Cu2ZnGeS2Te2 [C2], +2.4% biaxial strain in the (001) plane, other dimensions held
functional: r²SCAN
E(ε) − E(0): 11.74 meV/atom
average of the two in-plane principal stresses (tension taken as positive): 3.280 GPa

cesium magnesium fluoride (CsMgF3) [Pm-3m], P4/mbm starting geometry
functional: HSE
enthalpy of formation: -3.3 eV atom⁻¹

SrNi2GaAl [I-4m2]
functional: MACE-MPA-0 (machine-learned potential)
remark: without LO-TO splitting
highest Γ-point phonon frequency: 225 cm⁻¹

Pb3TaHf2O9 [P-3m1]
functional: HSE
remark: doubtful: it includes the strain energy of another functional's geometry
enthalpy of formation: -2.4 eV atom⁻¹

Mn2Ni3Au3 [Pmmm]
functional: LDA
remark: doubtful
electron spin polarization in an energy window around E_F: 51.11 %

BaNa2SiS3Se [P1]
functional: HSE
strong-absorption edge at α = 10 × 10⁴ cm⁻¹: 4.754 eV
reflectance at 589 nm: 13.25 %
index of refraction n for 589 nm light: 2.145
extinction coefficient at 589 nm: 0.000
index of refraction n for 193 nm light: 2.463
extinction coefficient at 193 nm: 1.323

SrGe2Te3 [P-3m1]
functional: HSE12
lowest ω_opt(Γ) (< 0 if imaginary): -70.88 cm⁻¹

Al3PAs2 [I-4m2], on the lattice of Ga3PAs2
functional: MN15
theoretical electronic band gap: 3.2 eV

TaPt2Ni [I4/mmm], +3% [001] uniaxial strain, lateral dimensions fixed
functional: r²SCAN
average nearest-neighbor distance: 2.728 angstrom
minimum distance from Ni to its nearest neighbors: 2.728 angstrom
first-shell Ni bond distance (max.): 2.785 angstrom

Al5Ga3P4As4 [Cm]
functional: HSE
theoretical minimum direct band gap: 1.089 eV

Cd5SeTe4 [I-4], under +4.5% shear between [110] and [001]
functional: PBE0@PBE
theoretical electronic band gap: 1.8 eV
measured: unstrained Cd5SeTe4 (alloy, F-43m): band gap 1.43 eV (photoluminescence)

KFeAlH6 [P312], cell parameters taken from KOsAlH6
functional: r²SCAN
theoretical minimum direct band gap: 1.608 eV

Fe2Al3Sn [Fd-3m]
functional: SevenNet-l3i5 (machine-learned potential)
polycrystalline longitudinal elastic wave velocity v_l: 5.354 km s⁻¹
shear sound speed (polycrystalline): 2.791 km s⁻¹
elastic Debye temperature θ_D: 375.5 K

Ga6InP6Sb [R3m]
functional: HSE
remark: doubtful: it includes the strain energy of another functional's geometry
enthalpy of formation: -0.4 eV atom⁻¹

ZrPdAuPb [F-43m]
functional: r²SCAN
DOS within ~0.2 eV of E_F: 0.386 states/eV per atom
average band velocity magnitude at E_F: 7.258 10⁵ m/s

Sn4BiAs2 [P1]
functional: BEEF-vdW
remark: doubtful: it includes the strain energy of another functional's geometry
enthalpy of formation: 0.0 eV atom⁻¹